When triclinic La4Co3NiO10 (space group P-1) is calculated with HISS, the highest spin moment of any atom is 2.642 μ_B.

We ran DFT (PBEsol) on the orthorhombic ZnVO3(010) surface (space group Cmcm) (film 5.1 angstroms in thickness) and found that its highest spin moment of any atom is 0.687 μ_B.

We ran HSE12 on a (100) film of ordered Mg0.25Zn0.75O (thickness ≈ 11 Å, Cu substituted for the outermost Zn) and found that its highest spin moment of any atom is 0.817 μ_B.

We ran DFT (PBEsol) on the monoclinic AmI2(001) surface (space group P21/c) (film 15.2 angstroms in thickness) and found that its highest spin moment of any atom is 6.636 μ_B.

When a sheet of monoclinic HfVSnS6 (space group Cm) (1L) is calculated with r2SCAN+rVV10, the highest spin moment of any atom is 1.105 μ_B.

We ran DFT (r2SCAN) on neutral V_K (14-fold site) in tetragonal ordered KLiS0.5Se0.5 (space group P4mm) (24-atom host supercell) and found that its highest spin moment of any atom is 0.128 μ_B.

We ran DFT (r2SCAN) on orthorhombic NiTi2O5 (space group Cmcm) and found that its highest spin moment of any atom is 1.653 μ_B.

When neutral V_F (site 1 of 2) in orthorhombic LiH2AsOF6 (space group Imma) (44-atom host supercell) is calculated with r2SCAN+rVV10 (remark: doubtful: differences from other cells or methods may come from unequal k-meshes, smearings or other settings), the highest spin moment of any atom is 0.173 μ_B.

When P_B in tetragonal Mg3BN3 (space group P4/mmm) (substituted fraction x = 1/8) is calculated with DFT (LDA), the highest spin moment of any atom is 0.000 μ_B.

We ran DFT (PBEsol) on the rhombohedral BaOsF6(11-20) surface (space group R-3m) (film 11.3 angstroms in thickness) and found that its highest spin moment of any atom is 1.176 μ_B.

When the (010) surface of SrMnZrN3 (space group P21/m) (9.9 Å film) is calculated with DFT (PBEsol) (remark: doubtful), the highest spin moment of any atom is 1.320 μ_B.

We ran r2SCAN+D3(BJ)-ATM on the tetragonal Cs4RuO4(001) surface (space group I4/m) (film 11.8 angstroms in thickness) (remark: not the ground state) and found that its highest spin moment of any atom is 1.174 μ_B.

When Ga2CrAlO6 (space group R3) is calculated with DFT (LDA), the highest spin moment of any atom is 2.970 μ_B.

When the (010) surface of ZrVS4 (space group Pc) (6.0 Å film) is calculated with DFT (r2SCAN), the highest spin moment of any atom is 1.091 μ_B.

We ran DFT (LDA) on orthorhombic Rb2CoS2 (space group Ibam) (remark: not the ground state) and found that its highest spin moment of any atom is 2.263 μ_B.

When MgMnTe2 (space group P-4m2) is calculated with hybrid DFT (HSE06) (remark: not the ground state), the highest spin moment of any atom is 4.489 μ_B.

When the (11-20) surface of Mg2NiO3 (space group P-3m1) (7.5 Å film) is calculated with hybrid DFT (HSE06), the highest spin moment of any atom is 1.737 μ_B.

We ran r2SCAN+rVV10 on MnC4N6 (space group P42/mnm) (remark: not the ground state) and found that its highest spin moment of any atom is 4.335 μ_B. Experiment gives MnC4N6 (Pnnm) an ordered moment of 4.61 μB (for Mn, neutron powder diffraction).

We ran DFT (PBEsol) on Ge_B (site 1 of 2) in YAB (YAl3B4O12) (substituted fraction x = 1/8) (remark: doubtful: differences from other cells or methods may come from unequal k-meshes, smearings or other settings) and found that its highest spin moment of any atom is 0.134 μ_B.

We ran TASK on Be6Mn8Si6O24SeS (space group P23) (remark: not the ground state) and found that its highest spin moment of any atom is 4.617 μ_B.

When a sheet of VSnPtSe6 (space group Cm) (1 layer) is calculated with r2SCAN+D3(BJ), the highest spin moment of any atom is 1.339 μ_B.

When Rb2MnCl4 (space group I4/mmm) is calculated with mTASK, the highest spin moment of any atom is 4.669 μ_B. Experimentally, Rb2MnCl4 (I4/mmm) has an ordered moment of 4.4 μB (tetragonal, for Mn, 4.2 K).

We ran DFT (PBEsol) on tetragonal Sr2MnS2F2 (space group P-4m2) and found that its highest spin moment of any atom is 3.811 μ_B.

We ran hybrid DFT (HSE06) on orthorhombic Cu2NiO3 (space group Pmmn) (remark: not the ground state) and found that its highest spin moment of any atom is 1.742 μ_B.

We ran HISS on Fe_Rh (site 4 of 5) in trigonal Ru7Rh5 (space group P3m1) (doped with 6.67% iron) and found that its highest spin moment of any atom is 3.748 μ_B.

We ran DFT (PBEsol) on the wolframite-type NiMoO4(001) surface (film 9.7 angstroms in thickness) (remark: not the ground state) and found that its highest spin moment of any atom is 1.475 μ_B.

We ran DFT (PBEsol) on neutral K_i in trigonal KMnSbI6 (space group P312) (27-atom host supercell) and found that its highest spin moment of any atom is 4.354 μ_B.

We ran DFT (r2SCAN) on neutral O_i in orthorhombic BaUSi2O8 (space group Cmcm) (24-atom host supercell) and found that its highest spin moment of any atom is 1.063 μ_B.

We ran hybrid DFT (HSE06) on Ir_Nb in fergusonite LaNbO4 (substituted fraction x = 1/4) (remark: doubtful: the result may have an error that comes from the set-up or the analysis) and found that its highest spin moment of any atom is 0.973 μ_B.

We ran hybrid DFT (HSE06) on Cd_Tl in rhombohedral RbTlI2 (space group R-3m) (substituted fraction x = 1/7) (remark: doubtful) and found that its highest spin moment of any atom is 0.555 μ_B.

We ran r2SCAN+rVV10 on Ca3Mn2O7 (space group Cmc21) (remark: not the ground state) and found that its highest spin moment of any atom is 2.571 μ_B.

We ran DFT (r2SCAN) on Na_Sn in orthorhombic Ca2SnO4 (space group Pbam) (substituted fraction x = 1/4) (remark: doubtful) and found that its highest spin moment of any atom is 0.712 μ_B.